Calculated properties

| compound | symmetry | case | method | remark | result | experimental value |
|---|---|---|---|---|---|---|
| ScCuSnS3 | Ama2 | - | PET-OMat-S (machine-learned potential) | without LO-TO splitting | top zone-centre optical mode 289 cm⁻¹ | - |
| Ti | P6/mmm | +2.4% uniaxial strain along [1-100], other dimensions held | rSCAN | - | average Fermi velocity 2.055 10⁵ m/s | - |
| rock-salt zirconium nitride | - | +2.4% uniaxial strain along [001], other dimensions held | DFT-PBEsol | - | ρλ figure of merit for basal-plane transport 6.584 10⁻¹⁶ Ω m²; ρ0 × λ (∥ c) 6.884 10⁻¹⁶ Ω m²; energy relative to the unstrained structure 11.26 meV atom⁻¹; stress along the uniaxial loading direction (positive for tension) 12.08 GPa | - |
| F₆LiRbZr | P312 | - | DFT-HSE06 | without LO-TO splitting | top zone-centre optical mode 580 cm⁻¹ | - |
| F₆MgTl₂Zn | Fm3̄m | - | DFT-PBEsol | - | theoretical bandgap energy 3.9 eV | - |
| AlBGa₂N₄ | P4̄2m | -0.75% biaxial strain in the (001) plane | PET-OMAD-S (machine-learned potential) | - | direction-averaged lattice contribution to the thermal conductivity at 300 K 83.99 W m⁻¹ K⁻¹; phonon thermal conductivity κph in the plane normal to c at 300 K 90.25 W m⁻¹ K⁻¹; c-axis κ_lat at 300 K 71.46 W m⁻¹ K⁻¹; isotropic average of the lattice thermal conductivity tensor at 300 K in the absence of isotopic disorder 91.92 W m⁻¹ K⁻¹ | - |
| Cd5ZnSSe5 | R3 | - | r2SCAN+rVV10 | - | average volume per atom 27 Å³ per atom | - |
| Hg₃MgS₃Te | Pmn2₁ | - | DFT-r2SCAN | - | theoretical bandgap energy 0.7 eV | - |
| Cu₂NiSn₄ | C2/m | +2% uniaxial strain along [001] | r2SCAN+rVV10 | - | theoretical bandgap energy 0.0 eV | - |
| Pb₇Si | P4̄3m | - | DFT-r2SCAN | - | E_form 0.3 eV per atom | - |
| BaCu₂GeS₄ | P3₁21 | - | revPBE0 | - | theoretical min. direct gap 3.223 eV | band gap 2.47 eV (powder) |
| Ag₃La₄Zn | P4/mmm | - | DFT-HSE06 | - | bulk modulus 50 GPa | - |